PBE run on SrAs2O6 (P-31m, no. 162), lattice fixed to that of CaAs2O6 finished: elastic stiffness c13 = 93.74 GPa, elastic stiffness c33 = 172.6 GPa, elastic stiffness c44 = 67.94 GPa, ν_H = 0.300, longitudinal sound velocity v_l (polycrystalline) = 6.938 km s⁻¹, aggregate shear-wave velocity V_S = 3.706 km s⁻¹
PBEsol run on intermetallic TiRu2Al (P4/mmm, no. 123), +3% uniaxial deformation along [001], cell otherwise fixed (remark: without LO-TO splitting) finished: maximum zone-center phonon frequency (no LO-TO splitting) = 329 cm-1
r2SCAN run on HgZnSeTe (R3m, no. 160) (remark: doubtful: the gap is so narrow that the bands may be crossed or inverted) finished: calculated bandgap energy = 0.1 eV
PBEsol run on zirconium tin sulfide ZrSnS4 (Imma, no. 74) finished: calculated minimum direct band gap = 0.175 eV
PBE+U run on sodium cobalt nickel oxide Na3CoNiO4 (Cmcm, no. 63) finished: a-axis length = 5.713 Å, cell parameter along the b axis = 7.973 Å, c = 10.52 Å
PBE run on niobium zirconium oxide NbZr2O6 (I4/mmm, no. 139), under biaxial strain of +3.6% in the (110) plane finished: electronic density of states near the Fermi level (within about 0.2 eV) = 0.593 states/eV per atom, ΔE vs. the undeformed cell = 45.15 meV per atom, mean biaxial stress (tension positive) = 17.78 GPa
PBE run on hafnium zirconium niobium oxide Hf2ZrNbO8 (Amm2, no. 38), uniaxial strain ∥ [100]: +1.5% (remark: doubtful) finished: electronic density of states near the Fermi level (within about 0.4 eV) = 0.304 states/eV per atom
PBEsol run on Ta2RuN3 (P-6) finished: mean atomic volume = 11 Å³/atom
PBE run on SrSnHfZrO6 (R3m, no. 160), under biaxial strain of -1% in the (0001) plane (remark: doubtful) finished: average electron effective mass = 0.88 mₑ
PBEsol run on barium lanthanum manganese oxide Ba2La2MnO6 (I4/mmm, no. 139) finished: net magnetic moment μ = 0.4 Bohr magnetons per atom
PET-MAD-S 1.6 (machine-learned potential) run on B11 TiCu, pressurized to 10 GPa finished: mean atomic volume = 13 Å³/atom; vs expt.: TiCu (P4/nmm) at ambient pressure: volume 14.22 Å³/atom (diffraction)
PBE run on Ho2CoSi2 (C2/m) finished: a-axis length = 10.37 Å, cell parameter along the b axis = 4.119 Å, c = 9.946 Å, β angle of the conventional unit cell = 119.2 °
PBE run on Ru4Fe2AlB2 (P4/mmm) finished: E_f = -0.3 eV atom⁻¹
PBE run on niobium titanium oxide NbTi3O8 (P2/m, no. 10), under biaxial strain of +1% in the (010) plane finished: ΔE vs. the undeformed cell = 2.039 meV per atom, mean biaxial stress (tension positive) = 3.308 GPa
PBEsol run on Cu2ZnGeSe4 (I-4, no. 82) finished: mean atomic volume = 21 Å³/atom; vs expt.: Cu2ZnGeSe4 (I-42m): volume 21.73 Å³/atom (diffraction)
PBEsol run on CuSnO2, sheet, +1% uniaxial strain along a shortest lattice vector (remark: doubtful) finished: electronic density of states near the Fermi level (within about 0.2 eV) = 0.228 states/eV per atom, uniaxial stress as force per unit width (positive for tension) = 0.648 N/m
PBEsol run on scandium gallium aluminum nitride ScGaAl2N4 (P-42m, no. 111), shear strain of +1.5% between the [001] and [100] directions finished: mean nearest-neighbour (NN) spacing = 1.935 Å, minimum first-shell coordination distance d_min of Sc = 2.048 Å, longest Sc bond length in the first coordination shell = 2.056 Å
r2SCAN+rVV10 run on 1T-PtS2 (P-3m1) finished: elastic stiffness c33 = 24.11 GPa, elastic stiffness c44 = 24.96 GPa, ν_H = 0.215
vdW-DF-cx run on Zn2SSe (R3m) finished: mean atomic volume = 21 Å³/atom
CHGNet 0.3.0+D3(BJ) (machine-learned potential) run on lithium hafnium phosphide Li5HfP3 (C2/c, no. 15), under biaxial strain of -2.4% in the (001) plane finished: ΔE vs. the undeformed cell = 4.068 meV per atom, mean biaxial stress (tension positive) = -1.686 GPa
LDA run on bismuth manganese oxide BiMnO3 (Pm-3m, no. 221) (remark: doubtful) finished: electronic density of states near the Fermi level (within about 0.2 eV) = 0.232 states/eV per atom
PBEsol run on Ga2BiSbSe3Te3, 2D sheet finished: calculated minimum direct band gap = 0.698 eV
PBE run on intermetallic CoCu5Sn6 (R-3, no. 148), under biaxial strain of -3% in the (0001) plane finished: a-axis length = 6.909 Å, c = 15.84 Å, density = 8.287 g/cm^3, mean nearest-neighbour (NN) spacing = 2.574 Å, minimum first-shell coordination distance d_min of Cu = 2.574 Å, longest Cu bond length in the first coordination shell = 2.711 Å
r2SCAN run on Zr4Al3C6 (P63/mmc), at 5 GPa finished: mean atomic volume = 12 Å³/atom